## CaSn2S3 (space group I4/mmm)
vdW-DF3-opt2 results
remark: without LO-TO splitting
ω_max(Γ): 220 1/cm

## Cu4Zr2Se3S3 (space group No. 8), biaxially strained by -4.5% in the (001) plane, cell otherwise fixed
PET-MAD-S 1.6 (machine-learned potential) results
remark: without LO-TO splitting
ω_max(Γ): 368 1/cm

## Ga3GeCN3 (space group No. 6), pressurized to 3 GPa
r²SCAN+D3(BJ)-ATM results
remark: without LO-TO splitting
ω_max(Γ): 773 1/cm

## Nb2Ti3Ir (space group No. 166)
DFT (PBEsol) results
remark: without LO-TO splitting
ω_max(Γ): 419 1/cm

## RbSrRhF6 (space group P312)
HISS results
remark: without LO-TO splitting
ω_max(Γ): 545 1/cm

## ordered GaTe0.5S0.5 (space group No. 186), pressurized to 4 GPa
DFT-LDA results
remark: without LO-TO splitting
ω_max(Γ): 341 1/cm

## open-framework elemental silicon (Si24), +2.25% shear deformation between [010] and [001]
DFT (PBEsol) results
remark: without LO-TO splitting
ω_max(Γ): 528 1/cm
measured: unstrained Si (diamond cubic, Fd-3m): highest zone-centre phonon = 520 cm⁻¹ (single crystal, micro-Raman)

## RuPdNi2Si2 (space group No. 99)
DFT (PBEsol) results
remark: without LO-TO splitting
ω_max(Γ): 425 1/cm

## ZrCu2In (space group Fm-3m)
DFT (PBEsol) results
remark: without LO-TO splitting
ω_max(Γ): 193 1/cm

## Cd2MgZn3Se6 (space group P1), on the lattice of Cd2MgZn3S6
DFT (PBEsol) results
remark: without LO-TO splitting
ω_max(Γ): 377 1/cm

## V4AlMo3 (space group No. 69)
HSE06 hybrid DFT results
remark: without LO-TO splitting
ω_max(Γ): 421 1/cm

## FrRb2Ag3Bi2 (space group R-3m)
DFT (PBEsol) results
remark: without LO-TO splitting
ω_max(Γ): 175 1/cm

## VIr2Rh (space group No. 123)
r2SCAN meta-GGA results
remark: without LO-TO splitting
ω_max(Γ): 224 1/cm

## CuTiF6 (copper(II) hexafluorotitanate) (space group No. 225)
DFT (PBEsol) results
remark: without LO-TO splitting
ω_max(Γ): 655 1/cm

## Ta2Sn2S7Se (space group No. 156), +1.5% uniaxial deformation along [11-20], cell otherwise fixed
r²SCAN+D3(BJ) results
remark: without LO-TO splitting
ω_max(Γ): 381 1/cm

## Ag4TiSe4 (space group No. 121)
PET-OMAD-S+D3(BJ) (machine-learned potential) results
remark: without LO-TO splitting
ω_max(Γ): 304 1/cm

## Ca2SrCl6 (space group P-62m), on the lattice of Ca2SrBr6
HSE06 hybrid DFT results
remark: without LO-TO splitting
ω_max(Γ): 185 1/cm

## K2PdO3 (space group No. 12)
DFT (PBEsol) results
remark: without LO-TO splitting
ω_max(Γ): 510 1/cm

## BAl2N3 (space group No. 9), under biaxial strain of +2% in the (100) plane
DFT (PBEsol) results
remark: without LO-TO splitting
ω_max(Γ): 837 1/cm

## In2GaAlP3Sb (space group Cm)
MACE-MPA-0 (machine-learned potential) results
remark: without LO-TO splitting
ω_max(Γ): 372 1/cm

## LaNi2Al3 (space group No. 191)
HSE12s results
remark: without LO-TO splitting
ω_max(Γ): 415 1/cm

## Rb2TlInBr4 (space group No. 10)
r2SCAN meta-GGA results
remark: without LO-TO splitting
ω_max(Γ): 92 1/cm

## Ga3AlN3Sb (space group No. 8), under biaxial strain of +2.4% in the (001) plane
DFT (PBEsol) results
remark: without LO-TO splitting
ω_max(Γ): 600 1/cm

## Ag2CdGeSe4 (space group I-4)
PET-MAD-S 1.6 (machine-learned potential) results
remark: without LO-TO splitting
ω_max(Γ): 251 1/cm